First-principles data

B20 CrSi, ε_biax = +1% in the (001) plane by DFT (r2SCAN) => V/N 12 Å³/atom; vs experiment: unstrained CrSi (P213): volume 12.33 Å³/atom (diffraction)
monoclinic MoW2GeSi5 (No. 8) by PET-OMAD-S (machine-learned potential) => V/N 14 Å³/atom